First-principles data

When YSc2Pd3 in P4/mmm (-1.6% isotropic strain within the (001) plane) is calculated with DFT-r2SCAN, the lattice parameter a is 3.290 Å, the c lattice constant is 10.37 Å, the crystal density is 7.368 g/cm3, the average nearest-neighbor distance is 2.850 Å, the shortest Pd–neighbor distance in the first coordination shell is 2.799 Å and the longest Pd bond length in the first coordination shell is 3.290 Å.

When C8H12N4 in P-1 is calculated with HSE06+D3, the lattice parameter a is 5.303 Å, the b lattice parameter is 6.084 Å, the c lattice constant is 7.513 Å, the crystal density is 1.203 g/cm3, the average nearest-neighbor distance is 1.143 Å and the shortest C–neighbor distance in the first coordination shell is 1.088 Å. Experiment gives it a = 5.422, b = 6.157, c = 7.628 Å (183 K, X-ray diffraction, on the paper's own axes).

When Ag3InP2O8 in C2/m (+3% isotropic strain within the (001) plane) is calculated with DFT-HSE06, the lattice parameter a is 9.021 Å, the b lattice parameter is 5.716 Å, the c lattice constant is 7.081 Å, the crystal density is 5.737 g/cm3, the average nearest-neighbor distance is 1.740 Å and the shortest O–neighbor distance in the first coordination shell is 1.528 Å.

We ran r2SCAN+D3(BJ) on Bi2In2Sb2Te9 in C2/m and found that its lattice parameter a is 22.35 Å, its b lattice parameter is 4.310 Å, its c lattice constant is 10.56 Å, its crystal density is 6.822 g/cm3, its average nearest-neighbor distance is 2.984 Å and its angle β between the conventional lattice vectors a and c is 102.5 degrees.

When LaCoAl6 in P4/mmm is calculated with DFT-r2SCAN, the lattice parameter a is 4.205 Å, the c lattice constant is 8.377 Å, the crystal density is 4.033 g/cm3 and the average nearest-neighbor distance is 2.574 Å.

We ran DFT-r2SCAN on RuCu3Al8 in C222 (+3.6% isotropic strain within the (010) plane) and found that its lattice parameter a is 5.077 Å, its b lattice parameter is 8.127 Å, its c lattice constant is 8.850 Å, its crystal density is 4.615 g/cm3, its average nearest-neighbor distance is 2.545 Å and its shortest Cu–neighbor distance in the first coordination shell is 2.521 Å.

When CaFe2C2 in I4/mmm (P = 2 GPa) is calculated with DFT-r2SCAN, the lattice parameter a is 3.452 Å, the c lattice constant is 9.721 Å, the crystal density is 5.038 g/cm3 and the average nearest-neighbor distance is 2.105 Å.

We ran DFT-PBEsol on ordered LaCuAl0.5Ga2.5 in Amm2 and found that its lattice parameter a is 6.029 Å, its b lattice parameter is 6.023 Å, its c lattice constant is 10.29 Å, its crystal density is 6.938 g/cm3 and its average nearest-neighbor distance is 2.561 Å.

When Cu2CrGeSe4 in I-42m is calculated with DFT-PBEsol, the lattice parameter a is 5.649 Å, the c lattice constant is 10.85 Å, the crystal density is 5.443 g/cm3, the average nearest-neighbor distance is 2.399 Å, the shortest Se–neighbor distance in the first coordination shell is 2.382 Å and the longest Se bond length in the first coordination shell is 2.458 Å.

When Ag3In2Sn2 in I4mm (+1% isotropic strain within the (001) plane) is calculated with DFT-PBEsol, the lattice parameter a is 3.395 Å, the c lattice constant is 26.14 Å, the crystal density is 8.714 g/cm3, the average nearest-neighbor distance is 2.970 Å, the shortest Ag–neighbor distance in the first coordination shell is 2.820 Å and the longest Ag bond length in the first coordination shell is 3.583 Å.

We ran r2SCAN+D3(BJ) on BiSF in Pnma and found that its lattice parameter a is 6.695 Å, its b lattice parameter is 3.917 Å, its c lattice constant is 8.528 Å, its crystal density is 7.722 g/cm3, its average nearest-neighbor distance is 2.499 Å and its smallest separation between any bismuth atom and another atom is 2.421 Å.

When Mo4Cu3 in Fmmm (uniaxially strained by +1.2% along [001]) is calculated with DFT-r2SCAN, the lattice parameter a is 3.349 Å, the b lattice parameter is 3.919 Å, the c lattice constant is 29.80 Å, the crystal density is 9.754 g/cm3, the average nearest-neighbor distance is 2.578 Å and the shortest Mo–neighbor distance in the first coordination shell is 2.578 Å.